crystal; space group; system; theory; remark; result; expt.
H4LaY; P4/nmm; -; r2SCAN meta-GGA; the crystal is unstable; energy to give off H2 2.12 eV per molecule; -
BSc3; P-3m1; -; r2SCAN meta-GGA; -; "density 3.15 g/cm³; energy above competing phases 36 meV/atom; cohesive energy 4.87 eV/atom; states at Fermi level 0.64 per eV per atom"; -
Cr4N5Zn; I4/m; -; r2SCAN meta-GGA; -; "shear modulus 160 GPa; Young's modulus 397 GPa"; -
Co2La; I4_1/amd; -; r2SCAN meta-GGA; -; "shear modulus 27 GPa; Young's modulus 74 GPa"; -
F11K3Li2Ti2; P4mm; -; r2SCAN+U; the magnetic order is undecided; "largest atomic moment 0.70 μB; magnetisation 0.03 T"; -
AsAuIn2Te2; I-42m; -; r2SCAN meta-GGA; -; volume 32.6 Å³ per atom; -
Ni2Sc5; C2/c; temperature: melting, phases: both; ab initio molecular dynamics (r2SCAN, at a learned potential's melting point); -; volume of the crystal at the calculated melting point, by ab initio dynamics 20.76 Å³ per atom; -
Li5O4Ru; C2/m; -; r2SCAN meta-GGA; -; magnetic moment 0.00 μB per atom; -
Al7Cu6NiTe14; P-4m2; -; r2SCAN meta-GGA; -; volume 27.2 Å³ per atom; -
ZrNbN3; R3c; -; r2SCAN meta-GGA; -; bulk modulus 216 GPa; -
AsFe4GeLa8N12P2Ti4; Pm; -; r2SCAN meta-GGA; -; magnetic moment 0.03 μB per atom; -
CoGeS4; P1; -; r2SCAN+rVV10; the magnetic order is undecided; "largest atomic moment 2.04 μB; magnetisation 0.05 T; size of the spin polarisation at Fermi level 99 %; lead of parallel spins over the best other order -2 meV per magnetic atom"; -
AuN2Nb; R-3m; -; r2SCAN meta-GGA; -; "density 9.87 g/cm³; energy above competing phases 242 meV/atom; cohesive energy 5.33 eV/atom"; -
GeTaW2; P4/mmm; -; r2SCAN meta-GGA; -; formation energy -0.05 eV per atom; -
Co8MgRu3; P-3m1; double counting: fixed, bands: pbesol, kelvin: 600; PBEsol+DMFT at 600 K with a fixed double counting; -; magnetic ions' share of the states at the poorer edge of the gap by DMFT, taken as 0 if there is no gap or a wide band sets it 0.00 %; -
CoAlSi; P21/m; -; PBEsol+DMFT at 600 K with a fixed double counting, paramagnetic; -; "paramagnet's gap by DMFT 0.0 eV; mass enhancement by DMFT 1.19; electronic heat capacity coefficient γ by DMFT, per formula unit 4.2 mJ/(mol K²); largest instantaneous local moment along one axis by DMFT 1.30 μB; paramagnet's largest lasting local moment along one axis by DMFT 0.09 μB"; -
GdBrCl; P63mc; (10-10) surface; r2SCAN+rVV10; -; surface energy 0.60 J/m²; -
Si3B4; P2/m; -; r2SCAN meta-GGA; -; magnetic moment 0.00 μB per atom; -
IrMn2Rh; P4/mmm; -; r2SCAN meta-GGA; -; volume 13.6 Å³ per atom; -
AlScSe5Zr; C2/m; -; r2SCAN+rVV10; -; theoretical band gap 1.26 eV; -
Au2BaO2; I4_1/amd; -; r2SCAN meta-GGA; -; "shear modulus 17 GPa; Young's modulus 46 GPa"; -
FFe7Mg3Ni2O15; R3m; -; r2SCAN meta-GGA; -; bulk modulus 169 GPa; -
CuGaO; P-3; -; r2SCAN meta-GGA; -; magnetic moment 0.00 μB per atom; -
NaCa6Mn7Te14; P2/c; -; r2SCAN meta-GGA; -; formation energy -1.10 eV per atom; -
AlMo2O12W3; Cmmm; -; r2SCAN+U; -; formation energy -2.27 eV per atom; -
CaIn2Te4; P4/nbm; -; HSE06 hybrid DFT; -; theoretical band gap 1.14 eV; -
BiCaFeO4; Pmc2_1; -; r2SCAN+U; -; magnetic moment 0.00 μB per atom; -
K4O4Ti; P-42_1c; -; r2SCAN meta-GGA; -; theoretical least direct gap 4.20 eV; -
Cu2HfO4; I41/a; -; r2SCAN+rVV10; -; "density 8.80 g/cm³; energy above competing phases 35 meV/atom; cohesive energy 5.84 eV/atom"; -
V2O5; C2/m; -; r2SCAN+rVV10; -; volume 12.9 Å³ per atom; V2O5 (Pmmn): volume = 12.80 Å³/atom (292 K, diffraction)
CaO3Tc; R-3c; transition: Néel; r2SCAN fit to orders; -; "mean-field Néel temperature by the fit to orders 1050 K; Curie-Weiss temperature by the fit to orders -1340 K; magnon bandwidth by the fit to orders 184 meV; magnon speed by the fit to orders 58.5 km/s"; -
GaHfO3; P21/c; no spin; r2SCAN meta-GGA; -; formation energy -2.96 eV per atom; -